First-principles data

r²SCAN gives an As_Se center in Cu₂HgSnSeTe₃ [Cm, No. 8] (1-in-4 replacement) a lattice constant a of 8.697 Å, a lattice constant b of 8.676 Å, a lattice constant c of 7.453 Å, a mean distance from the doped site to its 4 nearest neighbours of 2.469 Å and a change in volume per atom of -0.404 %. r²SCAN gives Mg₂CuAl [P4mm, No. 99] a lattice constant a of 2.966 Å, a lattice constant c of 7.834 Å, a density of 3.352 g/cm³, a mean distance to the nearest neighbour of 2.695 Å and a shortest distance between two atoms of 2.537 Å. r²SCAN gives V5Al2C3 [R-3m] a lattice constant a of 2.896 Å and a lattice constant c of 46.45 Å. r²SCAN gives CdZn6O7 [C2] a lattice constant a of 10.31 Å, a lattice constant b of 4.633 Å and a lattice constant c of 7.311 Å. r²SCAN predicts that Hf2PdCu2 [P4/mbm] has a lattice constant a of 6.866 Å and a lattice constant c of 3.442 Å. r²SCAN gives YTi₂Ga₂ [I4/mmm, No. 139] a lattice constant a of 4.041 Å, a lattice constant c of 12.03 Å, a density of 5.479 g/cm³, a mean distance to the nearest neighbour of 2.684 Å and a shortest distance between two atoms of 2.465 Å. r²SCAN gives RhPdO₂ [R3̄m, No. 166] a lattice constant a of 3.036 Å, a lattice constant c of 18.09 Å, a density of 8.325 g/cm³, a mean distance to the nearest neighbour of 2.005 Å and a shortest distance between two atoms of 1.998 Å. Experimentally, it has a = 3.021, c = 18.083 Å (powder X-ray diffraction). r²SCAN predicts that Ru2Rh3CoAl6 [I4/mmm] has a lattice constant a of 4.180 Å and a lattice constant c of 17.72 Å.